{"formula": "hexagonal La₃CoSiS₇", "sg": "No. 173", "xc": "r2SCAN", "remark": "without LO-TO splitting", "ω_max(Γ) [cm-1]": 557}
{"formula": "orthorhombic potassium lithium oxide (KLiO)", "sg": "No. 64", "xc": "r2SCAN", "remark": "without LO-TO splitting", "ω_max(Γ) [cm-1]": 677}
{"formula": "monoclinic AgAlSeS", "sg": "No. 9", "xc": "r2SCAN", "remark": "without LO-TO splitting", "ω_max(Γ) [cm-1]": 433}
{"formula": "orthorhombic Na₃Y(CO₃)₃", "sg": "No. 40", "xc": "r2SCAN", "remark": "without LO-TO splitting", "ω_max(Γ) [cm-1]": 1586}
{"formula": "triclinic ordered TiGe₀.₁₂₅Si₀.₈₇₅", "sg": "No. 2", "xc": "r2SCAN", "remark": "without LO-TO splitting", "ω_max(Γ) [cm-1]": 461}
{"formula": "rhombohedral magnesium scandium aluminum oxide (MgScAlO₄)", "sg": "No. 160", "xc": "r2SCAN", "remark": "without LO-TO splitting", "ω_max(Γ) [cm-1]": 735, "measured": "MgScAlO4 (alloy, R-3m): highest zone-centre phonon 840 cm⁻¹ (polarised Raman scattering)"}
{"formula": "Sr2GaNbO6", "sg": "I4/m", "xc": "r2SCAN", "remark": "without LO-TO splitting", "ω_max(Γ) [cm-1]": 834}
{"formula": "tetragonal barium bismuth oxide (Ba₅Bi₂O₂)", "sg": "No. 123", "xc": "r²SCAN+rVV10", "remark": "without LO-TO splitting", "ω_max(Γ) [cm-1]": 356}
{"formula": "monoclinic Sc₂O(TeO₃)₂", "sg": "No. 15", "xc": "r2SCAN", "remark": "has imaginary modes; without LO-TO splitting", "ω_max(Γ) [cm-1]": 773}
{"formula": "cubic ordered Mg₀.₅Zn₀.₅InF₃", "sg": "No. 225", "xc": "r2SCAN", "remark": "without LO-TO splitting", "ω_max(Γ) [cm-1]": 463}
{"formula": "monoclinic thulium copper tungsten oxide (TmCuW₂O₈)", "sg": "No. 13", "xc": "r2SCAN", "remark": "without LO-TO splitting", "ω_max(Γ) [cm-1]": 884}
{"formula": "Sn7Te10", "sg": "R-3m", "xc": "r²SCAN+rVV10", "remark": "without LO-TO splitting", "ω_max(Γ) [cm-1]": 169}
{"formula": "tetragonal Al₂SiS", "sg": "No. 122", "xc": "r2SCAN", "remark": "without LO-TO splitting", "ω_max(Γ) [cm-1]": 477}
{"formula": "double perovskite Ba₂CaIrO₆", "xc": "PBEsol+U", "remark": "has imaginary modes; without LO-TO splitting", "ω_max(Γ) [cm-1]": 771}
{"formula": "monoclinic strontium calcium sulfide (Sr₅CaS₆)", "sg": "No. 12", "xc": "r²SCAN+rVV10", "remark": "without LO-TO splitting", "ω_max(Γ) [cm-1]": 258}
{"formula": "orthorhombic barium lanthanum aluminum sulfide (Ba₂LaAlS₅)", "sg": "No. 36", "xc": "r²SCAN+rVV10", "remark": "without LO-TO splitting", "ω_max(Γ) [cm-1]": 499}